Li2PdIn [F-43m], +2% uniaxial strain along [111] by revPBE => atomic volume 17.1 Å3/atom
BiAlAsSb [R3m] by GGA-PBEsol => atomic volume 24.8 Å3/atom
CsNaNiF6 [F-43m] by MACE-MPA-0 (machine-learned potential) => atomic volume 17.5 Å3/atom
SrTiO3 (strontium titanium oxide) [P4mm] by revPBE => atomic volume 12.6 Å3/atom [experimental value: SrTiO3 (Pm-3m): volume = 11.85 Å³/atom (diffraction)]
Si6CSn5 [Cm], -2.4% uniaxial strain along [100] by GGA-PBE => atomic volume 22.1 Å3/atom
B20 cobalt monogermanide by r²SCAN => atomic volume 12.0 Å3/atom
Pb2V2O7 [Fd-3m] by PET-MAD-S 1.6 (machine-learned potential) => atomic volume 12.2 Å3/atom [experimental value: Pb2V2O7 (P21/c): volume = 14.86 Å³/atom (diffraction)]
AlB5P6 [P-62m], at 2 GPa by PBE+D3(BJ) => atomic volume 15.5 Å3/atom